First-principles data

compound; symmetry; system; expt.; theory; remark; result
Cd4ZnS5; I-4m2; -; -; HSE; -; calculated lowest direct bandgap 2.332 eV
beta-MgMoO4; C2/m; -; optical gap = 4.97 eV (the energy at which the edge's Urbach tails converge, from 100 to 500 K, by optical absorption, on a single crystal); HSE; -; calculated E_gap 5.36 eV
Ti2FeCo2; Immm; uniaxial strain ∥ [001]: -2%; -; GGA-PBEsol; -; magnetic moment 0.24 μB per atom
NaAu3ZrTe4; P-43m; -; -; GGA-PBEsol; -; average volume per atom 30.2 Å³ per atom
La3Mg4Lu; P4/mmm; +0.75% (001) biaxial strain; -; HSE; -; calculated E_gap 0.00 eV
MnFe3Al2; Cmmm; at p = 4 GPa; -; vdW-DF2; -; "density of states within about 0.2 eV of the Fermi energy 0.956 states/eV per atom; spin polarization P close to the Fermi level 40.04 %; largest atomic spin magnetic moment 1.430 Bohr magnetons"
Ag3Sn; P63/mmc; -; Ag3Sn (Pmmn): volume = 18.49 Å³/atom (diffraction); revTPSS; -; average volume per atom 18.1 Å³ per atom
C12H12N2Te2; P-1; at p = 8 GPa; -; r2SCAN+D3(BJ); -; "length of lattice vector a 6.292 Å; length of lattice vector b 6.595 Å; lattice parameter c 7.145 Å; ρ 3.043 g/cc; average nearest-neighbor distance 1.209 Å; shortest N–neighbor distance in the first coordination shell 1.330 Å"
PdSi2; Pnnm; -; -; PET-MAD-S 1.6 (machine-learned potential); without LO-TO splitting; highest Γ-point phonon frequency 421 cm^-1
tetragonal CHN; I4mm; at 3 GPa; -; PBE0; -; calculated E_gap 8.71 eV
PtSn; Pm-3m; -; -; AM05; -; "density of states within about 0.2 eV of the Fermi energy 0.510 states/eV per atom; mean Fermi velocity ⟨vF⟩ 7.673 10⁵ m/s; G_Hill 12.61 GPa; E_VRH 36.75 GPa; ΔE (vs. P63/mmc phase) 266.1 meV/atom; Poisson's ratio νH in the Hill approximation 0.457"
Mg6SnO8; Fm-3m; -; -; r²SCAN; -; calculated lowest direct bandgap 4.668 eV
Ti4NbMoNi2; P4/mmm; -; -; HSE; -; ΔEf -0.16 eV/atom
AgH4C2N3S2; P21/c; -; -; rVV10; -; ΔEf -0.15 eV/atom
InAl5As3P3; P3m1; at p = 6 GPa; -; GGA-PBEsol; -; average volume per atom 20.9 Å³ per atom
Y2IrZn; P4/mmm; -; -; WC; -; density of states within about 0.2 eV of the Fermi energy 0.632 states/eV per atom
3R-WS2; R3m; +1.5% uniaxial strain along [1-100], other dimensions held; unstrained WS2 (3R, R3m): optical gap = 2.07 eV; M06-2X; -; calculated E_gap 3.59 eV
TaNb5W4Co2; I4mm; -; -; r²SCAN; doubtful: a missing or small moment may come from starting with too little spin, or none; "ρ 12.96 g/cc; average nearest-neighbor distance 2.734 Å; length of lattice vector a 4.520 Å; lattice parameter c 18.80 Å; mean bond length between the Co site and its 8 nearest neighbours 2.703 Å"
C3H3BrN2S3; P21/m; -0.5% (001) biaxial strain; -; LDA; -; calculated E_gap 1.47 eV
Ag2MnSiS4; I-42m; 120° spiral spin structure; -; LDA+U; -; magnetic moment 0.00 μB per atom
Hf3TiP4; P-3m1; -; -; TM; doubtful: it includes the strain energy of another functional's geometry; ΔE relative to the P3m1 configuration 2.440 meV/atom
Pb5STe4; R-3m; +2.25% (11-20) biaxial strain; -; GFN1-xTB (tight binding); -; "strain energy Es 15.54 meV/atom; mean in-plane stress σ∥ (positive = tensile) 3.720 GPa"
RbZnInCl6; P312; -; -; optPBE-vdW; without LO-TO splitting; highest Γ-point phonon frequency 262 cm^-1
CBrN; R3m; -; -; SevenNet-0+D3(BJ) (machine-learned potential); -; lowest q = 0 optical phonon frequency ν_opt (minus sign if imaginary) 84.74 cm^-1
orthorhombic molybdenum monoboride; -; +1.6% [010] uniaxial strain, lateral dimensions fixed; -; HSE; doubtful: the k-mesh, or the interpolation on it, may be too coarse; "density of states within about 0.2 eV of the Fermi energy 0.359 states/eV per atom; mean Fermi velocity ⟨vF⟩ 7.128 10⁵ m/s"
Mo3RuCN; Imm2; uniaxial strain ∥ [100]: -1%; -; r²SCAN; doubtful: the average over energy may be far from the value at the Fermi level itself, and can even change the other way; density of states within about 0.2 eV of the Fermi energy 0.634 states/eV per atom
Ta4RuFe3; P4/mmm; -; -; r2SCAN+rVV10; -; ΔEf -0.15 eV/atom
Al2BAs3; Imm2; under +0.75% shear between [001] and [100]; -; DD-r2SCANH; -; calculated lowest direct bandgap 1.814 eV
Rb3CrTe4; I-43m; -; -; PBEsol+SOC; -; "density of states within about 0.2 eV of the Fermi energy 0.584 states/eV per atom; largest atomic spin magnetic moment 1.651 Bohr magnetons; largest absolute orbital contribution to an atom's magnetic moment 0.011 Bohr magnetons"
LaRu2CP; Cmcm; -; -; SevenNet-0 (machine-learned potential); without LO-TO splitting; highest Γ-point phonon frequency 669 cm^-1
Fe2PtNiN; P4/mmm; at p = 15 GPa; -; GGA-PBEsol; -; "density of states within about 0.2 eV of the Fermi energy 0.849 states/eV per atom; spin polarization P close to the Fermi level -54.67 %; largest atomic spin magnetic moment 2.444 Bohr magnetons; magnetocrystalline anisotropy energy (MAE, easy axis positive) 0.365 meV/atom; magnetocrystalline anisotropy constant K (K > 0 for an easy axis) 5.664 MJ/m³; μ_orb of the most magnetic element 0.029 Bohr magnetons"
InGaN2; P3m1; -; In0.5Ga0.5N (alloy, wurtzite, P63mc): band gap = 1.75 eV (film, 295 K, optical absorption); GW (G0W0 from PBE); -; calculated lowest direct bandgap 0.745 eV